Hf3GeO8 (P-4m2) was studied in r²SCAN, where its conduction-band effective mass equals 0.39 m0.
Within LDA, L12-ordered Fe3Pt (remark: doubtful: the run may have ended in a false, metastable or unconverged electronic or spin state) is found to have a Hill shear modulus of 102.4 GPa, a modulus of elasticity (Hill average) of 153.8 GPa, a C11 of 122.0 GPa, a C12 of -9.67 GPa, a C44 of 137.8 GPa and an isotropic Poisson ratio (VRH) of -0.249.
cubic Sn (Pm-3m, #221) was studied in PBE, where its cell volume per atom equals 29 Å3/atom. As measured, Sn (I41/amd) has a volume of 27.06 Å³/atom (298 K, diffraction).
monoclinic ordered Ge0.25Si0.75O2 (C2, #5) (+0.5% biaxial strain in the (001) plane) was studied in rigid-ion Morse (force field), where its energy relative to the unstrained structure equals 0.087 meV per atom and its average in-plane normal stress (+ tensile, − compressive) equals 0.173 GPa.
A sheet of GaSb (on the lattice of AlSb) was studied in LDA (VWN) (remark: doubtful), where its mean density of states in a window of roughly ±0.2 eV centred on EF equals 0.426 states/eV per atom.
Within PBE+D2, AgCd2FeO4 (P2/m) is found to have a magnetic moment per atom of 0.5 μB per atom.
Co3PtGeSi3 (Pm) was studied in MACE-MPA-0 (machine-learned potential), where its bulk modulus B equals 179 GPa.
Within r2SCAN+D3(BJ), hcp Cd (P6_3/mmc, #194) is found to have a mean density of states in a window of roughly ±0.2 eV centred on EF of 0.194 states/eV per atom, a Hill shear modulus of 23.73 GPa, a modulus of elasticity (Hill average) of 62.18 GPa, a C11 of 138.5 GPa, a C12 of 55.68 GPa and a C13 of 39.45 GPa. As measured, it has a shear modulus of 24 GPa (polycrystal, cast block, average over directions, torsion), a Young's modulus of 63 GPa (hcp, 293 K), a C11 of 121.2 GPa (single crystal), a C12 of 39.5 GPa (single crystal, 300 K) and a C13 of 38.3 GPa (hcp, single crystal, 298 K).
trigonal ordered Si0.5Ge0.5 (P-3m1, #164) was studied in PBEsol (remark: without LO-TO splitting), where its highest phonon wavenumber at q = 0 (without LO–TO splitting) equals 481 cm-1. When Si0.5Ge0.5 (diamond-type random alloy, Fd-3m) is measured, the highest zone-centre phonon is 490 cm⁻¹ (film, 300 K, Raman scattering).
orthorhombic SiSe2 (+1% biaxial strain in the (100) plane) was studied in SevenNet-0+D3(BJ) (machine-learned potential) (remark: doubtful: it relaxed to a cell whose proportions differ from the given one's by over 8%), where its energy relative to the unstrained structure equals 0.628 meV per atom and its average in-plane normal stress (+ tensile, − compressive) equals 0.374 GPa.
Within PBE, Re2S3Se (Pm) is found to have a mean density of states in a window of roughly ±0.4 eV centred on EF of 0.297 states/eV per atom.
trigonal ordered MoSe0.5Te1.5 (P-3m1, #164) (P-3m1 order with 5% unlike pairs) was studied in LDA (remark: doubtful: it includes the strain energy of another functional's geometry), where its relative energy vs. the P-3m1 ordering with 20% heteroatomic pairs equals 0.680 meV per atom.
TiO2-II (-1% uniaxial strain along [010]) was studied in GFN1-xTB (tight binding), where its direction-averaged hole mass mh (harmonic mean) equals 1.028 m0, its energy relative to the unstrained structure equals 0.537 meV per atom and its uniaxial stress (tension positive) equals -1.835 GPa. Measurements on unstrained TiO2 (anatase, I41/amd) find a hole mass of 0.8 m_e.
tetragonal HfTaC2 (P-4m2, #115) (-2% biaxial strain in the (100) plane) was studied in PET-OMat-S (machine-learned potential), where its cell volume per atom equals 15 Å3/atom.
orthorhombic ordered Zr0.5Ti0.5H (Pmmm, #47) was studied in LAK (remark: doubtful: it includes the strain energy of another functional's geometry), where its ΔEf equals -0.4 eV/atom.
Within PBE0@PBE, rhombohedral Mg2SnSiO6 (R3, #146) (+2.25% biaxial strain in the (10-10) plane) is found to have a computed smallest valence-to-conduction band gap at the same k-point of 5.672 eV.